## PtTe2 (P-3m1), (11-20) surface, 10.1 Å film
DFT (LDA) results
electron work function: 5.0 eV
lab value: PtTe2 (1T, P-3m1): work function = 4.65 eV (single crystal, (001) face, ultraviolet photoelectron spectroscopy)

## wurtzite AlN, Ge replacing Al, 1 in 24
DFT-PBEsol results
lattice constant a: 3.123 Å
lattice parameter c: 5.011 Å
mean dopant–neighbour distance over the 4 closest atoms: 2.012 Å
relative change in volume per atom: 1.174 %

## InAlSc₄N₆ (Cmmm, #65)
DFT (r2SCAN) results
remark: doubtful: the cell and its end members may not have kept one structure
enthalpy of mixing ΔH_mix from the I4/mmm end members Sc₂InN₃ and Sc₂AlN₃: 21.74 meV per atom

## FeScLa₂O₆(112̄0) (P6̄m2, #187), 7.6 Å film
r²SCAN+rVV10 results
remark: not the ground state
maximum site-projected spin moment: 3.543 μ_B

## Cd2SSe (P4/nmm), (100) surface, 10.0 Å film
r²SCAN+D4 results
remark: doubtful: it includes the strain energy of another functional's geometry
surface energy: 0.8 J m-2

## Bi₂AuAgK₄ (C2/m, #12)
DFT (LDA) results
V/N: 32 Å³/atom

## MoWS₄, Bi replacing Mo in a sheet, 25% Bi
DFT-PBE results
electron work function: 5.5 eV

## Zn₃Hg₃Se₃Te₂S (P31m, #157), Ga replacing Zn, 1 in 9
r²SCAN+SOC results
remark: doubtful: it includes the strain energy of another functional's geometry
substitutional energy: 1.1 eV

## 1T-TiS2 (P-3m1)
r²SCAN+D3(BJ) results
remark: doubtful: the average over energy may be far from the value at the Fermi level itself, and can even change the other way
D(E) averaged from about 0.4 eV below to about 0.4 eV above E_F: 0.123 states/eV per atom

## InCl(0 0 1) (Cmcm, #63), 15.8 Å film
DFT (r2SCAN) results
surface energy: 0.1 J m-2

## NiPtSi₂(0 1 0) (Pmc2₁, #26), 17.4 Å film
PET-OMat-S (machine-learned potential) results
surface energy: 1.8 J m-2

## Cd₃Ca(1 1 1) (Pm3̄m, #221), 7.9 Å film
PET-OMat-S (machine-learned potential) results
surface energy: 0.4 J m-2

## SnZnPAs(112̄0) (R3m, #160), 4.1 Å film
DFT-PBEsol results
CBM depth below vacuum: 4.2 eV

## Ti₄CS (F222, #22)
DFT (LDA) results
D(E) averaged from about 0.4 eV below to about 0.4 eV above E_F: 0.652 states/eV per atom

## beta-Nb2N (P-31m)
optB88-vdW results
enthalpy of formation: -1.2 eV/atom
lab value: formation enthalpy = -255.6 kJ/mol, or -0.8832 eV/atom (298.15 K, combustion bomb calorimetry)

## HgK₄P₂ (R3̄m, #166), Ba replacing K (10-fold site), 1 in 16
DFT-PBEsol results
remark: doubtful
substitutional energy: -0.4 eV

## bcc Fe (Im-3m), (110) surface, 16.0 Å film
DFT-PBE results
mean nearest-neighbor separation: 2.444 Å
film thickness t from the outermost nuclear positions: 13.99 Å
minimum atomic pair distance r_min: 2.442 Å

## Cr₂Cl₃Br₃ (R3, #146), atomically thin sheet, 1 layer
DFT (LDA) results
maximum site-projected spin moment: 2.996 μ_B

## tiemannite (HgSe), (1 1 0) slab, 8.7 Å film
DFT (LDA) results
remark: doubtful: it includes the strain energy of another functional's geometry
surface energy: 0.3 J m-2

## Ga₂InAsP₂ (Cc, #9)
PET-OMat-S (machine-learned potential) results
bulk modulus K: 63 GPa

## hcp La (P63/mmc), (0001) surface, 9.1 Å film
WC results
surface energy: 0.9 J m-2

## PbGeSSe (Pmn21), (110) surface, 7.6 Å film
HSE06@PBE results
calculated direct gap E_g,dir: 1.367 eV

## GaInPAs(0 1 0) (Pm, #6), 14.2 Å film
DFT-PBE results
CBM depth below vacuum: 3.9 eV

## orthorhombic LaScO3 (Pnma), (001) surface, 8.5 Å film
DFT-PBEsol results
CBM depth below vacuum: 2.1 eV

## calcite-type GaBO₃ (R3̄c, #167), neutral vacancy on the Ga sublattice, 40-atom cell, from the pure elements
DFT-PBE results
remark: doubtful: it includes the strain energy of another functional's geometry
formation enthalpy: 9.8 eV

## MnCo (P-6m2)
WC results
V/N: 10 Å³/atom

## MnCd₂S₃ (P3m1, #156), In replacing Cd (site 2 of 2), 5.56% In
hybrid DFT (HSE06) results
remark: not the ground state
calculated largest gap near E_F: 1.513 eV
net spin magnetic moment per cell: 46 μ_B
maximum site-projected spin moment: 4.510 μ_B

## GaIn₄P₅ (R3m, #160), Si replacing P (site 4 of 5), 6.67% Si
DFT-PBEsol results
lattice constant a: 4.101 Å
lattice parameter c: 50.21 Å
mean dopant–neighbour distance over the 4 closest atoms: 2.483 Å
relative change in volume per atom: 0.232 %

## zinc-blende AlAs (F-43m), (110) surface, 12.0 Å film
hybrid DFT (HSE06) results
calculated direct gap E_g,dir: 2.284 eV
lab value: bulk AlAs (F-43m): smallest direct gap = 3.1 eV (300 K, at Gamma)

## Mg3La (Fm-3m), Zr substituting for La, 1 in 8
DFT (r2SCAN) results
remark: doubtful: it includes the strain energy of another functional's geometry
substitutional energy: 1.2 eV

## InScCdO₄(112̄0) (R3m, #160), 7.0 Å film
HSE06+D3(BJ) results
calculated direct gap E_g,dir: 2.904 eV

## Ga2NAs (P3m1), (11-20) surface, 9.0 Å film
hybrid DFT (HSE06) results
ionization potential: 5.0 eV